First-principles data

cuprite copper(I) oxide, under biaxial strain of +2.4% in the (110) plane by GW (G0W0 from PBE) → calculated bandgap 1.07 eV [experiment: unstrained Cu2O (cuprite, Pn-3m): band gap = 2.1 eV]
Sr2HfTiO6 (P4/mmm), +1.5% biaxial strain in the (110) plane by DFT-PBEsol → V/N 13.1 Å³ per atom
lithium niobate (LiNbO3) (P21/c, monoclinic), +1% strain applied along the [010] axis by DFT-PBEsol → longest Li bond length in the first coordination shell 2.239 Å, strain averaged over the two transverse directions -0.403 %
NaInS2 (R-3m), +1.2% biaxial strain in the (0001) plane by PET-OMat-S+D3(BJ) (machine-learned potential) → V/N 20.9 Å³ per atom [experiment: unstrained NaInS2 (R-3m): volume = 20.76 Å³/atom (diffraction)]
HfPtS4 (C2/m, monoclinic) by PET-MAD-S 1.6+D3(BJ) (machine-learned potential) → ΔEf -1.12 eV per atom
LaAlNb2O8 (Cm) by hybrid DFT (HSE06) → calculated bandgap 4.46 eV
Ce2TiO6 (P-3m1, trigonal) by SevenNet-l3i5 (machine-learned potential) → single-crystal elastic constant C44 104.8 GPa, νH 0.332, longitudinal sound speed in the polycrystalline material 6.558 km/s, polycrystalline transverse sound velocity 3.286 km/s, elastic Debye temperature θD 476.5 K
ordered Sn0.25Ge0.75 (P-3m1, trigonal), +1.6% (0001) biaxial strain, out-of-plane dimension fixed by GFN1-xTB (tight binding) (remark: without LO-TO splitting) → ω_max(Γ) 228 cm⁻¹
AgMo3 (Pm-3m, cubic) by DFT (LDA) (remark: without LO-TO splitting) → ω_max(Γ) 240 cm⁻¹
PdNi3 (R-3m, rhombohedral) by DFT-PBEsol → mean density of states in a window of roughly ±0.2 eV centred on EF 1.631 states/eV per atom, ⟨vF⟩ 2.567 10⁵ m/s, degree of spin polarisation around EF -76.49 %, maximum local spin moment 0.707 μ_B
GdNiGa2 (Cmmm) by PET-OMat-S (machine-learned potential) (remark: without LO-TO splitting) → ω_max(Γ) 269 cm⁻¹
AgInI2, sheet, +1.6% uniaxial strain along a shortest lattice vector by LAK (remark: doubtful: the k-points may have missed a band edge, or a crossing of bands) → CBM effective mass 0.54 m_e